- Ge3N8Si3 in C2: DFT (PBEsol) (remark: doubtful: it includes the strain energy of another functional's geometry) energy of formation -0.59 eV per atom
- AlGaN2 (aluminum gallium nitride) in P3m1, -2% biaxial strain parallel to (11-20): DFT (r2SCAN) (remark: without LO-TO splitting) top optical phonon 748 cm⁻¹
- TlGa2AlP4 (thallium gallium aluminum phosphide) in Pm: PET-OMat-S (machine-learned potential) lowest optical phonon at the zone centre (negative if imaginary) 41.45 cm⁻¹
- VAsO5 in P-1, +1% biaxial strain in the (001) plane: PBE+D3(BJ) volume 15.3 Å³ per atom [measured: unstrained VAsO5 (P21/c): volume 11.92 Å³/atom (298 K, diffraction)]
- In5GaP5Sb in P3m1: PET-MAD-S 1.6 (machine-learned potential) bulk modulus 62 GPa
- Hf2WMoN4 in C2/m: MS2 calculated band gap 0.00 eV
- ZnPbPSb in Pmm2, on the lattice of ZnSnPSb: DFT (PBE) mean distance to the nearest neighbour 2.513 Å, mean distance from the Pb site to its 4 nearest neighbours 2.754 Å
- skutterudite CoSb3: DFT (PBE) density 7.451 g/cm³, mean distance to the nearest neighbour 2.539 Å, lattice constant a 9.111 Å, mean distance from the Sb site to its 4 nearest neighbours 2.755 Å [measured: density 7.64 g/cm³ (skutterudite), a = 9.039 Å]